First-principles data

formula	space group	case	measured	method	remark	result
chromium diselenide (CrSe2)	P-3m1, No. 164	+3% uniaxial deformation along [11-20]	-	HSEsol	-	maximum site-projected spin moment 2.939 μB
Mo3VSe4Te4	Cm	-0.5% uniaxial strain along [100]	-	r2SCAN+rVV10	-	lattice parameter a 27.49 angstrom; b 3.435 angstrom; cell length c 5.961 angstrom; theoretical density 7.013 g/cm³; ⟨dNN⟩ 2.581 angstrom; distance from selenium to the closest atom in its first coordination shell 2.494 angstrom
Y2CuO4	I4/mmm, No. 139	-	-	GGA-PBEsol	-	volume 12 Å³ per atom
w-boron nitride	-	-1% uniaxial deformation along [1-100]	BN (hexagonal (layered), P63/mmc): smallest direct gap = 6.42 eV (film, 300 K, photocurrent excitation spectroscopy)	GFN1-xTB (tight binding)	-	calculated lowest direct band-gap energy E_dir 9.632 eV
cubic titanium trialuminide	-	-	TiAl3 (I4/mmm): formation enthalpy = -34 kcal/mol	LAK	doubtful: it includes the strain energy of another functional's geometry	E_form -0.4 eV/atom
Ge3TiO8	Immm, No. 71	-	-	GGA-PBEsol	doubtful	calculated lowest direct band-gap energy E_dir 1.653 eV
NiFe	P-6m2, No. 187	-	NiFe (P4/mmm): volume = 11.49 Å³/atom (diffraction)	LAK	-	volume 12 Å³ per atom
Hf2Nb2VC5	R3m, No. 160	-	-	LAK	-	electronic DOS in a window of about ±0.2 eV centered on the Fermi energy 0.325 states/eV per atom
AgInPb2	P-6m2	-	-	LDA	-	lowest zone-centre optic mode frequency (negative when imaginary) 34.30 cm⁻¹
CuAu-ordered InGaP2	P-4m2, No. 115	+3% (001) biaxial strain	-	GGA-PBE	-	volume 24 Å³ per atom
magnesium oxide (MgO)	P4_2/mnm, No. 136	-1% uniaxial deformation along [001]	-	rigid-ion Morse (force field)	-	strain-induced change in total energy 0.305 meV/atom; axial stress under uniaxial loading (tensile positive) -0.774 GPa
W4S3O5	-	freestanding sheet	-	GGA-PBE	doubtful	ionization potential 5.2 eV